First-principles data

DFT-r2SCAN gives GePd3Si2Ti3 [P-62m, hexagonal] an absolute value of the nuclear quadrupole coupling constant of palladium of 51.3 MHz, a highest Pd NQR frequency of 14.5 MHz, a Vzz(Ge) of -0.95 ×10²¹ V/m², a Ge-site field-gradient asymmetry parameter of 0.00, an absolute value of the nuclear quadrupole coupling constant of germanium of 4.49 MHz and a highest Ge NQR frequency of 0.748 MHz. r2SCAN+rVV10 predicts that strontium palladium bismuth antimonide (Sr4PdBi2Sb2) [C2/m, monoclinic] has a strontium 4d density of states at the Fermi energy per eV per strontium atom of 0.024, a palladium 4d density of states at the Fermi energy per eV per palladium atom of 0.011, a bismuth 6s density of states at the Fermi energy per eV per bismuth atom of 0.004, a bismuth 6p density of states at the Fermi energy per eV per bismuth atom of 0.11, an antimony 5s density of states at the Fermi energy per eV per antimony atom of 0.008 and an antimony 5p density of states at the Fermi energy per eV per antimony atom of 0.040. r2SCAN+rVV10 predicts that RbHfSe2F [P21/m] has an absolute value of the nuclear quadrupole coupling constant of hafnium of 1255 MHz, a highest Hf NQR frequency of 269 MHz, a Vzz(F) of 3.81 ×10²¹ V/m² and a F-site field-gradient asymmetry parameter of 0.08. r2SCAN+rVV10 predicts that C20H16N2 [P21, monoclinic] has a mean atoms-in-molecules (AIM) basin volume for C of 11.1 Å3, a mean atoms-in-molecules (AIM) basin volume for H of 6.7 Å3 and a mean atoms-in-molecules (AIM) basin volume for N of 11.0 Å3. r2SCAN+rVV10 gives CuCl2·2H2O [Pmna, orthorhombic] an electron density-of-states effective mass of 20 m₀, a conduction-band effective DOS at room temperature of 2.2e+21 cm⁻³, a splitting between the lowest CB and the next like-spin CB of 0.00 eV, a mh* of 3.2 m₀, a density of states effective mass of holes of 3.9 m₀ and an effective valence band density of states (300 K) of 1.9e+20 cm⁻³. DFT-HSE06 gives La4SiTe3 [I4/mmm, tetragonal] a calculated E_gap with SO coupling of 0.00 eV. r2SCAN+rVV10 predicts that C8H6Br2O2 [P21/c, monoclinic] has a Bader partial charge averaged over C sites of 0.19 e, a Bader partial charge averaged over H sites of 0.20 e, a Bader partial charge averaged over O sites of -1.24 e and a Bader partial charge averaged over Br sites of -0.09 e. DFT-HSE06 gives O2SbU2 [I4/mmm, tetragonal] a calculated band gap in one spin channel of 1.18 eV. GW (G0W0 from r2SCAN) gives alpha-Mg2O7V2 a calculated bandgap energy of 5.7 eV. DFT-r2SCAN gives sodium barium technetium oxide (Na2Ba4Tc2O11) [Amm2, orthorhombic] an effective electron mass in the c direction of 2.9 m₀, an electron effective mass me* along the b direction of 3.2 m₀ and an electron effective mass along [100] of 3.9 m₀. r2SCAN+rVV10 gives tetragonal Br6Rb2Te a shear elastic modulus of 5.7 GPa, an elastic modulus (E) of 15.3 GPa, a Poisson coefficient of 0.34, a theoretical density of 4.21 g cm⁻³, an inverse volume compressibility of 16.3 GPa and an AU of 0.94. Experimentally, Br6Rb2Te (Fm-3m) has a bulk modulus of 15.25 GPa (powder, synchrotron X-ray diffraction to 6.8 GPa). DFT-r2SCAN predicts that intermetallic Sc6Mn2Zn [Immm, orthorhombic] has a maximum ρλ over the transport axes of 41.4 ×10⁻¹⁶ Ω m² and a degree of transport spin polarisation of 36 %. DFT-r2SCAN gives yttrium aluminum nitride (YAl2N3) [Cmc21, orthorhombic] an electron effective mass m* of 0.63 m₀. DFT-r2SCAN gives niobium sulfide (Nb5S2) [C2/c, monoclinic] a maximum ρλ over the transport axes of 32.3 ×10⁻¹⁶ Ω m². r2SCAN+SOC gives Na2Rb2SeTe [P4mm, tetragonal] a spin-orbit-induced spin splitting in the valence band of 0.00 meV and a conduction-band spin splitting Δc of 0.00 meV. DFT-r2SCAN predicts that zirconium aluminum sulfide (Zr6AlS2) [Pnnm, orthorhombic] has a Bader partial charge averaged over Zr sites of 0.80 e, a Bader partial charge averaged over Al sites of -1.49 e and a Bader partial charge averaged over S sites of -1.65 e.